formula, space group, case, expt., method, remark, highest zone-center phonon [cm⁻¹]
InBPSb, P21/m, -, -, r²SCAN, doubtful: it relaxed to a cell whose proportions differ from the given one's by over 8%; without LO-TO splitting, 858
rhombohedral Al4P3Bi, R3m, -, -, GGA-PBEsol, without LO-TO splitting, 428
monoclinic lanthanum tungsten nitride, P2_1/m, -, -, GGA-PBEsol, without LO-TO splitting, 937
trigonal InGa2Al3Sb6, P3m1, at p = 2 GPa, -, HSE, without LO-TO splitting, 344
monoclinic cesium ozonide, P2_1, -, -, r²SCAN, "doubtful: differences from other cells or methods may come from unequal k-meshes, smearings or other settings; without LO-TO splitting", 1080
orthorhombic ordered Ga0.5Al0.5As0.5Sb0.5, Pmc2_1, -, -, PET-OMAD-S (machine-learned potential), without LO-TO splitting, 340
orthorhombic Rh2CdSn3, Fmmm, -, -, GGA-PBEsol, without LO-TO splitting, 224
Pb2CdSnSe4, R3m, -, -, GGA-PBEsol, without LO-TO splitting, 157
T′-phase lanthanum cuprate, -, +2% (110) biaxial strain, "unstrained La2CuO4 (Cmce): highest zone-centre phonon 684 cm⁻¹ (10 K, infrared reflectance with Kramers-Kronig analysis)", r²SCAN, without LO-TO splitting, 479
rhombohedral Ga7As4Sb3, R3m, -, -, r²SCAN, without LO-TO splitting, 263
orthorhombic GaBiS4, Cmmm, -, -, HSE, without LO-TO splitting, 360
tetragonal IST, I4/mmm, -, -, MACE-MPA-0 (machine-learned potential), without LO-TO splitting, 104
tetragonal LaCuTe, P4/nmm, -, -, r²SCAN, without LO-TO splitting, 137
hexagonal lithium niobite, P6_3/mmc, uniaxially strained by -3% along [11-20], -, r²SCAN, without LO-TO splitting, 730
rhombohedral Sr3VPO8, R3m, -, -, GGA-PBEsol, without LO-TO splitting, 1010
tetragonal Rh4NiPtAl6, I4/mmm, -, -, r²SCAN, without LO-TO splitting, 377